First-principles data

Crystal; Space group; System; Theory; Remark; Atomic volume [Å^3/atom]; experiment
ordered SnS1.25Se0.75; R3m; (0001)-plane biaxial strain: -1.6%; MACE-MPA-0 (machine-learned potential); -; 24.8; -
ordered Hf0.5Zr0.5SiO4; Amm2; at p = 1.5 GPa; PET-MAD-S 1.6 (machine-learned potential); -; 11.0; -
Sn3Ge2; P4/mbm; +1% uniaxial strain along [110]; SevenNet-l3i5 (machine-learned potential); -; 24.6; -
GaInSc4N6; C2/m; (001)-plane biaxial strain: -3%; PET-OMat-S+D3(BJ) (machine-learned potential); -; 10.8; -
CuAgO; Cmme; +1% axial strain in the [001] direction; PBEsol; -; 14.7; -
ScInTe3; Cc; -; MACE-MPA-0 (machine-learned potential); doubtful: it relaxed to a cell whose proportions differ from the given one's by over 8%; 37.7; -
MoNb2ZrN4; P2/m; -; WC; -; 10.9; -
CsCl-type CsAu; Pm-3m; -2.4% uniaxial strain along [001]; r²SCAN+D3(BJ); -; 37.2; unstrained CsAu (Pm-3m): volume 38.60 Å³/atom (293 K, diffraction)